First-principles data

formula  space group  system  measured  functional  remark  result
MoSeTe  P-6m2  +2% biaxial strain in the (0001) plane  -  rev-vdW-DF2  -  out-of-plane strain normal to (0001) -0.972 %
FeCu  P4/mmm  -  FeCu (alloy, Fm-3m): formation enthalpy = 25.99 kJ/mol, or 0.1347 eV/atom (DSC heat of decomposition into Fe and Cu)  r2SCAN  doubtful: it includes the strain energy of another functional's geometry  ΔEf 0.07 eV atom⁻¹
TiTa2NbC4  Cm  -1.5% biaxial strain in the (010) plane  -  SevenNet-l3i5 (machine-learned potential)  -  strain energy per atom 9.169 meV/atom; mean in-plane normal stress in the tension-positive convention -9.072 GPa
TiSnGe2O8  Cmmm  -  -  PBE  -  cell volume per atom 10.9 A^3/atom
SrAg2Si2  I4/mmm  +2% biaxial strain in the (001) plane  unstrained SrAg2Si2 (I4/mmm): volume = 20.11 Å³/atom (diffraction)  revPBE  -  cell volume per atom 21.6 A^3/atom
TiMoH  Cm  -  -  MACE-MPA-0 (machine-learned potential)  -  polycrystalline shear modulus in the Voigt-Reuss-Hill approximation 62.27 GPa; VRH Young's modulus 168.1 GPa
ordered AlAs0.5Sb0.5  P3m1  +2% uniaxial strain along [1-100]  -  r2SCAN  -  cell volume per atom 26.4 A^3/atom
chromium ditelluride  -  2D slab  -  PBE  not the ground state  electron work function 5.15 eV
lead ferrotantalate  P4/mmm  +2.4% biaxial strain in the (001) plane  -  PET-OMat-S (machine-learned potential)  not the ground state  cell volume per atom 13.6 A^3/atom
Sc2BiSbSe4Te2  -  2D slab  -  r2SCAN  -  orientationally averaged effective hole mass (harmonic average) 0.416 m0
MnFeNi6  P4/mmm  +1.5% biaxial strain in the (100) plane  -  PBEsol  -  average DOS within approximately ±0.2 eV of the Fermi level 0.760 states/eV per atom; spin polarization near EF -36.05 %; largest atomic spin magnetic moment 3.234 μB; strain energy per atom 3.968 meV/atom; mean in-plane normal stress in the tension-positive convention 3.776 GPa
H2PbAlO2F3  P-1  -1.2% biaxial strain in the (001) plane  -  HSE06@PBE  -  calculated Eg 5.76 eV
Hf4PtZn  C2/m  -  -  LDA  -  density ρ 14.72 g/cm³; mean NN distance 2.816 Å; length of lattice vector a 11.22 Å; unit cell dimension b 3.209 Å; lattice constant c 6.352 Å; conventional unit cell angle β 106.0 °
ordered Ge1.5Si1.5N4  Cc  -0.75% biaxial strain in the (001) plane  -  MACE-MPA-0 (machine-learned potential)  -  strain energy per atom 1.529 meV/atom; mean in-plane normal stress in the tension-positive convention -2.817 GPa
MgCu4Sn  F-43m  +1.5% uniaxial strain along [110]  -  PBE  -  cell volume per atom 14.9 A^3/atom
SnSeS  Imma  -  -  SCAN  -  cell volume per atom 25.3 A^3/atom